| crystal | symmetry | system | method | calculated direct band gap [eV] | measured |
|---|---|---|---|---|---|
| trirutile Bi2MgO6 | - | (001) facet, film thickness 14.7 Å | LAK | 0.687 | bulk Bi2MgO6 (trirutile, P42/mnm): band gap = 1.66 eV (powder, UV-Vis diffuse reflectance) |
| SrInClBr2 | P21/m | (010) surface, 7.1 Å film | HSE06 | 4.192 | - |
| BiGaO3 | Pcca | (001) surface, 5.0 Å film | vdW-DF | 2.203 | - |
| Al3Ga2InP6 | C2 | (100) facet, film thickness 11.7 Å | LDA | 1.230 | - |